| Formula | Space group | Functional | V/N [Å3/atom] | observed |
|---|---|---|---|---|
| LiCaZn | C2/m | DFT (r2SCAN) | 23.3 | - |
| Cu₃Zr | Pmmn | DFT (r2SCAN) | 14.2 | - |
| VTa₃Se₆ | P6₃22 | r²SCAN+rVV10 | 19.9 | - |
| CsCl-type ZnZr | - | DFT (r2SCAN) | 18.4 | volume 18.56 Å³/atom (diffraction) |
| NiEr₂S | Cmcm | DFT (r2SCAN) | 19.9 | - |
| In₂Li₂SiS₆ | Cc | DFT (r2SCAN) | 22.3 | volume 21.87 Å³/atom (296 K, diffraction) |
| Sr3Ge2O7 | I4/mmm | DFT (r2SCAN) | 12.1 | - |
| Al₃CuP₂Te₂ | P4̄m2 | DFT (r2SCAN) | 23.7 | - |
| ScFeCo2 | Fm-3m | DFT (r2SCAN) | 13.3 | - |
| InCuTi | P6₃/mmc | DFT (r2SCAN) | 16.7 | - |
| Ag2BeSnS4 | I-42m | DFT (r2SCAN) | 21.2 | - |
| Cd₂SrP₂ | P3̄m1 | hybrid DFT (HSE06) | 24.0 | - |
| CdAsP | Pna21 | DFT (r2SCAN) | 25.3 | - |
| ordered AuGa₀.₅Al₀.₅O₂ | P3̄m1 | DFT (r2SCAN) | 11.6 | - |
| SrCu₂Se₂O₆Cl₂ | P2₁ | r²SCAN+U | 16.0 | - |
| β-ZnP₂ | P2₁/c | r²SCAN+rVV10 | 19.4 | ZnP2 (P41212): volume 19.99 Å³/atom (diffraction) |
| Cr₄MgS₈ | F4̄3m | DFT (r2SCAN) | 18.8 | - |
| SnIn₂ZnP₄ | I4̄ | DFT (r2SCAN) | 24.0 | - |
| CaSi6N8 | Imm2 | DFT (r2SCAN) | 11.7 | - |
| ZrTe₄ | P2₁/m | DFT (r2SCAN) | 35.8 | - |
| LaCu2In | Fm-3m | DFT (r2SCAN) | 20.1 | volume 20.14 Å³/atom (diffraction) |
| CrAuSe₂ | R3m | DFT (r2SCAN) | 21.0 | - |
| SnMnF₄ | P1̄ | r²SCAN+U | 14.6 | - |
| Ag₂SiSe₃ | Cc | DFT (r2SCAN) | 23.9 | - |
| Sn₂Ti₃O₁₀ | P1 | DFT (r2SCAN) | 11.1 | - |
| stibioclaudetite (SbAsO3) | P21/c | r²SCAN+rVV10 | 15.9 | volume 16.33 Å³/atom (diffraction) |
| Th3P2N2 | R-3m | rev-vdW-DF2 | 21.3 | - |
| PtErGe | Pnma | DFT (r2SCAN) | 18.9 | - |
| MnNdO₃ | Pnma | r²SCAN+U | 12.1 | volume 11.95 Å³/atom (diffraction) |
| Ga₂InN₃ | Cmc2₁ | r²SCAN+rVV10 | 12.5 | - |
| beta1-Ni₃Si | - | DFT (r2SCAN) | 10.4 | - |
| Ru5Ir4 | I4/mmm | DFT (r2SCAN) | 13.8 | - |